Computed values

We ran r2SCAN+D3(BJ)-ATM on Au₂Ca₅ (C2/c) and found that its volume is 31.1 Å³/atom. Experimentally, Au2Ca5 (C2/c) has a volume of 31.50 Å³/atom (diffraction).
When Pb3STe2 (C2/m) is calculated with PBEsol, the volume is 30.6 Å³/atom.
We ran SOGGA11 on Sn₄GaZn₃Ba₂ (P4̄m2) and found that its volume is 27.8 Å³/atom.
We ran PET-OMAD-S (machine-learned potential) on Pb₂ZnCdAs₄ (I4̄) and found that its volume is 27.8 Å³/atom.
When AgSbS₂ (silver antimony sulfide) (P4mm) is calculated with PBEsol, the volume is 21.1 Å³/atom. When AgSbS2 (C2/c) is measured, the volume is 23.17 Å³/atom (diffraction).
When Ag2HgSiOTeSe2 (Cm) is calculated with PBEsol, the volume is 24.0 Å³/atom.
We ran MACE-MPA-0 (machine-learned potential) on PtNi₂Ru₅ (Cm) and found that its volume is 13.5 Å³/atom.
When In₄S₂SeTe₃ (Imm2) is calculated with MACE-MPA-0 (machine-learned potential), the volume is 27.5 Å³/atom.
We ran PET-MAD-S 1.6 (machine-learned potential) on Sr₃Na₃AsSb₂ (P6̄2m) and found that its volume is 30.3 Å³/atom.
When Bi₂La₈As₃PTe₂ (C2/m) is calculated with PBEsol, the volume is 30.8 Å³/atom.
When Sc4Rh2CoNi (C2/m) is calculated with r2SCAN, the volume is 16.0 Å³/atom.
We ran PET-OMAD-S+D3(BJ) (machine-learned potential) on LuNaO₂ (I4₁/amd) (remark: doubtful: it relaxed to a cell whose proportions differ from the given one's by over 8%) and found that its volume is 12.0 Å³/atom.
When ZrHf₂S₃Se₃ (R3) is calculated with LDA, the volume is 21.8 Å³/atom.
When CaLi₂Br₄ (C2/m) is calculated with r2SCAN, the volume is 28.7 Å³/atom.
We ran PBEsol on IrBaO₅ (P1̄) and found that its volume is 13.5 Å³/atom.
We ran r2SCAN on NbTa₃Li₃CsS₁₂ (R3̄) and found that its volume is 20.0 Å³/atom.
When In₂Sc₆O (Fm3̄m) is calculated with SevenNet-l3i5 (machine-learned potential), the volume is 20.2 Å³/atom.
We ran r2SCAN on HfCaSb₂ (R3̄m) and found that its volume is 28.0 Å³/atom.
We ran MACE-MPA-0 (machine-learned potential) on FePdCo₃ (Cmcm) and found that its volume is 12.3 Å³/atom.
We ran PBEsol on InAuAg₂ (Fm3̄m) and found that its volume is 17.8 Å³/atom.
When TiHfSi₂O₈ (Immm) is calculated with r2SCAN, the volume is 9.6 Å³/atom.
When Si₃Te₄ (C2/m) is calculated with r2SCAN, the volume is 26.3 Å³/atom.
When CoTa₅ (Cmmm) is calculated with r2SCAN+rVV10, the volume is 16.5 Å³/atom.
When Ca2Ag2Al5Ga (Amm2) is calculated with r2SCAN, the volume is 20.2 Å³/atom.